Si (Ia-3): theory against experiment

### Lattice constant a
| source | value | notes |
|---|---|---|
| DFT-LDA | 6.574 Å | calculated |
| DFT (PBE) | 6.66 Å | calculated |
| DFT (PBEsol) | 6.606 Å | calculated |
| r2SCAN meta-GGA | 6.643 Å | calculated |
| expt. | 6.628 Å | polycrystal, X-ray diffraction |
| expt. | 6.62 Å | Si (III), bcc, metastable at atmospheric pressure, recovered after decompression |
| expt. | 6.636 Å | Si(III), cI16, metastable phase made under pressure |

### Density
| source | value | notes |
|---|---|---|
| DFT (PBE) | 2.525 g/cm³ | calculated |
| DFT (PBEsol) | 2.588 g/cm³ | calculated |
| LAK | 2.5 g/cm³ | calculated |
| DFT-LDA | 2.627 g/cm³ | calculated |
| r2SCAN meta-GGA | 2.544 g/cm³ | calculated |
| expt. | 2.559 g/cm³ | Si-III (gamma), cubic, metastable, after pressure release |

### Debye temperature
| source | value | notes |
|---|---|---|
| spline MEAM (force field) | 712 K | calculated |
| Tersoff (force field) | 511.5 K | calculated |
| PET-OMat-S (machine-learned potential) | 560.9 K | calculated |
| EDIP (force field) | 302.7 K | calculated |
| SCC-DFTB (tight binding) | 601.1 K | calculated |
| GFN1-xTB (tight binding) | 517.7 K | calculated |
| MACE-MPA-0 (machine-learned potential) | 552.9 K | calculated |
| vdW-DF-C09 | 604.5 K | calculated |
| PET-MAD-S 1.6 (machine-learned potential) | 627.2 K | calculated |
| DFT (PBE) | 619.3 K | calculated |
| r2SCAN meta-GGA | 680.8 K | calculated |
| DFT-LDA | 636.8 K | calculated |
| DFT (PBEsol) | 608.5 K | calculated |
| PET-OMAD-S (machine-learned potential) | 490.9 K | calculated |
| expt. | 517 K | polycrystal, calorimetric, low-temperature heat capacity |